DFT results

We ran r²SCAN on rhombohedral SrNiZnGa (R3m) (in the SrAgZnGa lattice) and found that its frequency of the lowest Γ-point optical mode (negative values denote imaginary frequencies) is 55.88 cm⁻¹. When tetragonal LaNiPdAs₂ (I-4m2) is calculated with rMS-RPBEl, the volume per atom is 18.3 Å³ per atom. We ran AM05 on trigonal VCr₂SiC₄ (P3m1) and found that its D(E) averaged from about 0.2 eV below to about 0.2 eV above E_F is 0.370 states/eV per atom. We ran HSE on NaFeO6Br (P312) and found that its enthalpy of formation is -0.43 eV/atom. When monoclinic AsSeCl (C2/m) (at 3 gigapascals) is calculated with PET-MAD-S 1.6+D3(BJ) (machine-learned potential), the volume per atom is 22.3 Å³ per atom. When rhombohedral TaS₂ (R-3m) is calculated with r²SCAN+rVV10, the volume per atom is 19.9 Å³ per atom. Experiment gives TaS2 (Fmm2) a volume of 35.06 Å³/atom (diffraction). We ran GGA-PBEsol on orthorhombic TaWCoRu₅ (Immm) and found that its longitudinal acoustic velocity (polycrystalline average) is 6.102 km/s, its transverse sound velocity v_t of the polycrystalline aggregate is 3.329 km/s and its θ_D from the mean sound velocity is 462.0 K. When tetragonal LiScO₂ (I4₁/amd) (in the LiAlO₂ lattice) is calculated with B3PW91, the calculated lowest direct bandgap is 5.662 eV.